Computed values

When Ba1 In2 P2 [R-3m, no. 166] is calculated with LDA, the average volume per atom is 27 Å3/atom. As measured, Ba1 In2 P2 (P21/m) has a volume of 26.92 Å³/atom (90 K, diffraction).

When B4 MgSe (+2.4% biaxial strain in the (10-10) plane) is calculated with PET-MAD-S 1.6 (machine-learned potential), the average volume per atom is 27 Å3/atom.

We ran PBEsol on In1 K1 O2 [P-3m1, no. 164] and found that its average volume per atom is 15 Å3/atom.

When Cu1 Ir1 Sr1 Zn1 [R3m, no. 160] (-1% uniaxial strain along [1-100]) is calculated with r²SCAN+SOC, the average volume per atom is 21 Å3/atom.

When Cl1 I2 Li3 [Imm2, no. 44] is calculated with WC, the average volume per atom is 28 Å3/atom.

We ran r²SCAN+SOC on Nb4 W1 [C2/m, no. 12] and found that its average volume per atom is 17 Å3/atom.

We ran PBEsol on Cu1 Ni1 P2 Sr1 [I-4m2, no. 119] and found that its average volume per atom is 15 Å3/atom.

When ordered Mg0.5Zn0.5O [I4_1/amd, no. 141] is calculated with PET-MAD-S 1.6 (machine-learned potential), the average volume per atom is 10 Å3/atom.